| formula | symmetry | case | functional | atomic volume [A^3/atom] | lab value |
|---|---|---|---|---|---|
| 3R-WS$_{2}$ | - | +0.5% uniaxial strain along [1-100] | rev-vdW-DF2 | 18 | unstrained WS2 (R3m): volume = 17.74 Å³/atom (diffraction) |
| HfCl4 | P2/c | - | rev-vdW-DF2 | 27 | volume = 27.35 Å³/atom (diffraction) |